| Formula | Space group | System | Functional | Result | observed |
|---|---|---|---|---|---|
| Hf3Zr3Al2N2 | Amm2 | Ga substituting for Al (site 1 of 2), 16.7% Ga | PBEsol | cell parameter a 8.850 angstrom; b 3.313 angstrom; lattice constant c 11.36 angstrom; average distance from the dopant site to its 8 nearest neighbors 2.848 angstrom; change in average atomic volume -0.350 % | - |
| C49 HfSi2 | Cmcm, no. 63 | Zr at the Hf position, 25% Zr-doped | PBEsol | cell parameter a 3.657 angstrom; b 14.42 angstrom; lattice constant c 3.641 angstrom; average distance from the dopant site to its 10 nearest neighbors 2.776 angstrom; change in average atomic volume 0.618 % | - |
| Ti4C3N | Pm-3m, no. 221 | vanadium at the Ti position (next to 4 C and 2 N), 1 of 16 replaced | PBEsol | cell parameter a 4.260 angstrom; average distance from the dopant site to its 6 nearest neighbors 2.110 angstrom; change in average atomic volume -0.743 % | - |
| rock salt TiC | - | - | PBEsol | cell parameter a 4.293 angstrom | a = 4.324 Å (X-ray diffraction) |
| Zr3Si3N8 | R3 | C substituting for N (next to 3 Si), 1 in 16 | PBEsol | cell parameter a 9.258 angstrom; lattice constant c 6.667 angstrom; average distance from the dopant site to its 3 nearest neighbors 1.887 angstrom; change in average atomic volume 1.064 % | - |
| PdZnAl | F-43m, no. 216 | - | PBEsol | cell parameter a 5.864 angstrom; calculated density 6.546 g/cm^3; mean nearest-neighbour distance 2.539 angstrom; separation of the closest pair of atoms 2.539 angstrom | - |
| LaY5O9 | Cm, no. 8 | Sr at the Y position (site 3 of 5), 20% Sr-doped | PBE | cell parameter a 14.46 angstrom; b 3.583 angstrom; lattice constant c 8.925 angstrom; average distance from the dopant site to its 7 nearest neighbors 2.592 angstrom; change in average atomic volume 5.152 % | - |
| SnSi5Ge5C | Pm, no. 6 | In at the Si position (site 1 of 5), 1 of 10 replaced | PBEsol | cell parameter a 6.728 angstrom; b 3.839 angstrom; lattice constant c 9.609 angstrom; average distance from the dopant site to its 4 nearest neighbors 2.523 angstrom; change in average atomic volume 2.424 % | - |
| PdAuSn8 | C222, no. 21 | - | PBE | cell parameter a 6.591 angstrom; b 11.72 angstrom; lattice constant c 6.629 angstrom; calculated density 8.130 g/cm^3; mean nearest-neighbour distance 2.841 angstrom; separation of the closest pair of atoms 2.828 angstrom | - |
| AgCuS | Pnma, no. 62 | - | r²SCAN | cell parameter a 8.147 angstrom; b 3.985 angstrom; lattice constant c 6.565 angstrom | - |
| B1 NbC | - | - | PBEsol | cell parameter a 4.450 angstrom; calculated density 7.907 g/cm^3; mean nearest-neighbour distance 2.225 angstrom; average distance between C and its 6 nearest neighbours 2.225 angstrom | a = 4.44 Å (NaCl type), density = 7.82 g/cm³ (cubic, theoretical (fully dense)) |
| SrCd | Pm-3m, no. 221 | - | PBEsol | cell parameter a 3.978 angstrom | a = 4.003 Å (diffraction) |